{"formula": "Li3InAl2Se6", "sg": "I-4", "xc": "HSE", "cell volume per atom [Å^3/atom]": 24.2}
{"formula": "ordered InOI0.75Br0.25", "sg": "Cm", "xc": "rVV10", "softest optical mode frequency at q = 0 (negative if unstable) [cm⁻¹]": -48.73}
{"formula": "InGa3Al2Sb6", "sg": "Cm", "xc": "r2SCAN+SOC", "enthalpy of formation [eV per atom]": -0.23}
{"formula": "strontium disilicide", "sg": "P63mc", "lab value": "SrSi2 (I41/amd): formation enthalpy = -120.9 kJ/mol (298 K, Knudsen effusion mass spectrometry and weight loss)", "xc": "r²SCAN", "enthalpy of formation [eV per atom]": -0.40}
{"formula": "Y3ScO6", "sg": "R-3", "case": "+2% strain along the [11-20] axis, no transverse cell relaxation", "xc": "HSE", "calculated band gap [eV]": 6.10}
{"formula": "Ti2GaN", "sg": "R3m", "xc": "optB88-vdW", "DOS within ~0.2 eV of EF [states/eV per atom]": 0.488, "mean magnitude of the group velocity on the Fermi surface [10⁵ m/s]": 3.130}
{"formula": "Lu2Co2Al", "sg": "Immm", "xc": "SevenNet-l3i5 (machine-learned potential)", "remark": "without LO-TO splitting", "top zone-centre optical mode [cm⁻¹]": 322}
{"formula": "PbHgS2", "sg": "Amm2", "xc": "vdW-DF-C09", "enthalpy of formation [eV per atom]": -0.45}